[DFT-HSE06] BeHg3S4 in P-43m: theoretical E_gap = 1.35 eV
[DFT-r2SCAN] Ga2AlB2As5 in Cm, germanium incorporated on the boron sublattice (Ge_B) (site 1 of 2), 1-in-12 replacement (remark: doubtful): substitutional energy = 0.28 eV
[DFT-r2SCAN] W2PtAl3 in R-3m: bulk modulus K = 210 GPa
[DFT (LDA)] Sr2Ba3CdPb2Te8 in C2/m (remark: doubtful: it includes the strain energy of another functional's geometry): formation energy per atom = -1.20 eV per atom
[DFT-HSE06] CuInW2O8 in P2, neutral vacant oxygen site (Va_O) (site 2 of 4), 24-atom cell, μi = μi(pure element): ΔEf = 4.72 eV
[HSE12s] scandium orthoaluminate in P21/m: theoretical E_gap = 7.12 eV
[DFT-r2SCAN] ordered Cd0.2Hg0.4Zn0.4Se in I-4m2: formation energy per atom = -0.57 eV per atom
[DFT-PBEsol] ScAgP2O7 in C2, silicon incorporated on the phosphorus sublattice (Si_P), 1-in-6 replacement: total magnetic moment per cell = 1 μ_B, max. atomic spin moment ms = 0.218 μ_B
[r2SCAN+SOC] ZrCd (001) in P4/nmm, 8.9 Å slab: work function φ = 3.93 eV
[BLYP] Nb2CSb in R-3m (remark: doubtful: it includes the strain energy of another functional's geometry): formation energy per atom = -0.31 eV per atom
[WC] delafossite ScCuO2 in R-3m, strontium incorporated on the scandium sublattice (Sr_Sc), 1-in-7 replacement: theoretical max. energy gap near EF = 2.537 eV, theoretical HOMO-LUMO gap = 0.000 eV [measured: undoped ScCuO2 (3-layer polytype, R-3m): optical gap = 3.88 eV (powder, UV-vis absorption spectra)]
[DFT-r2SCAN] Sc4ZrNi5 (110) in P4/mmm, 4.4 Å slab: surface energy = 1.34 J/m²
[DFT-PBEsol] tetragonal SrCuO2, indium incorporated on the copper sublattice (In_Cu), 1-in-8 replacement (remark: doubtful: the cells may be in different spin or electronic states, so their differences needn't come from the stated change): DOS near EF (about ±0.4 eV) = 0.159 states/eV per atom
[BEEF-vdW] Zr3ZnN (110) in Cmcm, 12.7 Å slab: work function φ = 3.44 eV
[r2SCAN+D3(BJ)-ATM+SOC] CaAuF4 in I4/mcm, neutral Ca-on-Au antisite, 24-atom cell, from the pure elements: ΔEf = -9.57 eV
[HSE06@PBE] tetragonal YOCl in P4/nmm, (100) surface, 5.8 Å film: theoretical minimum direct energy gap = 5.450 eV